DFT results

With GLLB-SC, we obtain for BaGa2As2 (P2_1/c, no. 14) (+2.4% (001) biaxial strain) a computed minimum direct band gap of 2.071 eV.

Calculations on ordered W0.5Mo0.5Se0.5Te1.5 (P3m1, no. 156) with rev-vdW-DF2 yield a V/N of 24.1 Å³/atom.

Calculations on ordered Al0.5Ga1.5NSb (Cm, no. 8) (under an applied pressure of 1.5 GPa) with GGA-PBEsol yield a V/N of 17.3 Å³/atom.

With PW91, we obtain for lutetium orthoniobate (P-4m2, no. 115) (under an applied pressure of 12 GPa) an orientationally averaged effective hole mass (harmonic average) of 1.365 m₀.

With PBE+D3(BJ), we obtain for TiW2MoS8 (P3m1, no. 156) a mass density of 6.062 g/cm^3, a mean distance to the closest neighbouring atom of 2.407 Å, a lattice parameter a of 3.183 Å, a lattice parameter c of 23.98 Å and a mean distance between the titanium site and the 6 closest atoms of 2.396 Å.

With SevenNet-0 (machine-learned potential), we obtain for HfSn2GeO8 (Cm, no. 8) (remark: without LO-TO splitting) a highest phonon wavenumber at q = 0 (without LO–TO splitting) of 765 cm^-1.

With PET-OMat-S (machine-learned potential), we obtain for ordered Hf0.25Zr0.75O2 (Pmm2, no. 25) (+2% (100) biaxial strain) an elastic strain energy of 6.817 meV atom⁻¹ and a mean in-plane stress σ_∥ (positive = tensile) of 4.434 GPa.

Calculations on cesium lead trichloride (R3m, no. 160) (+0.5% (0001) biaxial strain) with GW (G0W0 from PBE) yield a computed band gap of 3.18 eV.

Calculations on γ-indium sulphide (P-3m1, no. 164) with GW (G0W0 from LDA) yield a computed band gap of 1.24 eV. Experiment gives In2S3 (γ, P-3m1) an optical gap of 1.44 eV (300 K, Sb-doped, absorption).

With PBE+D3, we obtain for In3As2P (P3m1, no. 156) a formation energy of -0.24 eV atom⁻¹.

With r²SCAN, we obtain for TiSi3O8 (C2/m) a computed band gap of 2.21 eV.

Calculations on ordered ReS1.5Te0.5 (Imm2, no. 44) with PBE+D3(BJ) yield a D(E) averaged from about 0.4 eV below to about 0.4 eV above E_F of 0.499 states/eV per atom.

With r²SCAN, we obtain for HfGeO4 (P-4m2) an electron band mass of 0.29 m₀.

With rigid-ion Morse (force field), we obtain for rutile stannic oxide (P4_2/mnm, no. 136) a V/N of 12.0 Å³/atom. Experiment gives it a volume of 11.92 Å³/atom (diffraction).

With rVV10, we obtain for SnGeTe2 (Pm) a computed minimum direct band gap of 0.163 eV.

Calculations on LiSrGaP2 (I-4m2, no. 119) (-1% [110] uniaxial strain) with HSE06@PBE yield a computed band gap of 1.40 eV.

With PET-OMat-S (machine-learned potential), we obtain for PtNi2Cu4 (R3m, no. 160) an elastic stiffness c44 of 54.15 GPa.

Calculations on Ir2Si3 (P-3m1) with PW91 yield a D(E) averaged from about 0.2 eV below to about 0.2 eV above E_F of 0.236 states/eV per atom.

Calculations on L12 LaTl3 (Pm-3m, no. 221) with r²SCAN yield a D(E) averaged from about 0.2 eV below to about 0.2 eV above E_F of 0.528 states/eV per atom, an average Fermi velocity of 6.394 10⁵ m/s, an isotropic shear modulus μ (Hill approximation) of 21.99 GPa, a Hill-averaged Young's modulus of 57.70 GPa, an elastic stiffness c11 of 74.40 GPa and an elastic stiffness c12 of 39.62 GPa.

With r²SCAN, we obtain for AgAl (P3m1, no. 156) (using the CoAl cell parameters) a D(E) averaged from about 0.2 eV below to about 0.2 eV above E_F of 0.215 states/eV per atom and an average Fermi velocity of 7.606 10⁵ m/s.

With r²SCAN, we obtain for Ti4CdAlC2 (P-6m2, no. 187) a D(E) averaged from about 0.2 eV below to about 0.2 eV above E_F of 0.464 states/eV per atom.

Calculations on AlBN2 (P3m1, no. 156) (under an applied pressure of 20 GPa) with GGA-PBE yield an electron band mass of 0.66 m₀.

Calculations on hcp elemental silver (P6_3/mmc, no. 194) with PET-OMat-S (machine-learned potential) (remark: without LO-TO splitting) yield a highest phonon wavenumber at q = 0 (without LO–TO splitting) of 158 cm^-1.

With PET-MAD-S 1.6 (machine-learned potential), we obtain for ordered In0.75Ga0.25Te (I422, no. 97) a V/N of 32.2 Å³/atom.